Calculated properties

CaTi5Ag in P1, #1 by r2SCAN (remark: the magnetic order is undecided) => largest atomic moment 0.64 μB, magnetisation 0.00 T, size of the spin polarisation at Fermi level 0.00 %, lead of parallel spins over the best other order -3 meV per magnetic atom
BaS3O9 in C2 by HSE06 => calculated least direct gap 4.35 eV, density 2.43 g/cm³, energy above competing phases -7 meV/atom
Al2SiTe in I-42d, #122, (110)-oriented surface by r2SCAN+rVV10 => ionization potential 5.15 eV
TiV2O6 in P42/m, #84 by r2SCAN+U => density 4.48 g/cm³, energy above competing phases 14 meV/atom
Li3FeN2 in Ibam by r2SCAN => density 3.16 g/cm³, cohesive energy 3.73 eV/atom
W2MoO7 in P1 by r2SCAN+U+rVV10 => formation energy -2.13 eV/atom
CaCu2O3 in Cmmm, #65 by r2SCAN+U+rVV10 => density 5.09 g/cm³, energy above competing phases 50 meV/atom
Ca4Y2Mn3Al9 in P-3m1, (0001) surface by r2SCAN => work function 2.67 eV
GaSb3O6 in P-1, #2 by r2SCAN+rVV10 => calculated least direct gap 2.98 eV
Li5Cr6O12 in C2/c, #15 by r2SCAN+U => formation energy -2.34 eV/atom
Sr2GaCrPO3 in P4/nmm, #129, double counting: following, bands: r2scan, kelvin: 600 by r2SCAN+DMFT at 600 K, paramagnetic => paramagnet's gap by DMFT 0.0 eV, lasting local moment by DMFT 1.53 μB, instantaneous local moment by DMFT 2.45 μB
V6Si2AsSe6 in P1, #1 by r2SCAN => volume 19.2 Å³/atom
SrAgNbO4 in P1, #1 by r2SCAN => volume 14.6 Å³/atom
Ba3LaMo3O12 in P-1, #2 by r2SCAN+U => largest atomic moment 1.60 μB, lead of parallel spins over the best other order -28 meV per magnetic atom
U3N5 in C2/c, #15 by r2SCAN => largest atomic moment 0.93 μB, magnetisation 0.31 T, size of the spin polarisation at Fermi level 100 %, lead of parallel spins over the best other order 11 meV per magnetic atom
Cu2Zn2O3 in C2, #5 by r2SCAN => magnetic moment 0.00 μB/atom
Zr3Ti2Mn3 in P6/mmm by r2SCAN => formation energy -0.08 eV/atom
Mn2Sc2S5 in C2/m, #12 by r2SCAN+rVV10 => largest atomic moment 4.04 μB, magnetisation 0.00 T, lead of parallel spins over the best other order -170 meV per magnetic atom
Ta in Pm-3n, #223 by r2SCAN => calculated band gap 0.00 eV [lab value: Ta (Im-3m): band gap 0 eV (a metal, no gap)]
Y3HfPt4SnBi3 in P-43m, #215 by r2SCAN => volume 24.2 Å³/atom
Mn2Ni3Si3 in P21/m, #11 by r2SCAN (remark: the magnetic order is undecided) => largest atomic moment 3.31 μB, magnetisation 0.40 T, size of the spin polarisation at Fermi level 17 %, lead of parallel spins over the best other order -2 meV per magnetic atom
β-SiC by r2SCAN+rVV10 => volume 10.3 Å³/atom [lab value: volume 10.35 Å³/atom (diffraction)]
PdGeSb2S6 in C2/m, #12 by r2SCAN+rVV10 => calculated band gap 0.62 eV
Mg6FeRu3 in R32, #155, double counting: fixed, bands: pbesol, kelvin: 600 by PBEsol+DMFT at 600 K with a fixed double counting, paramagnetic => paramagnet's gap by DMFT 0.0 eV, mass enhancement by DMFT 1.70, electronic heat capacity coefficient γ by DMFT, per formula unit 27.9 mJ/(mol K²), paramagnet's largest lasting local moment along one axis by DMFT 1.30 μB, largest instantaneous local moment along one axis by DMFT 2.14 μB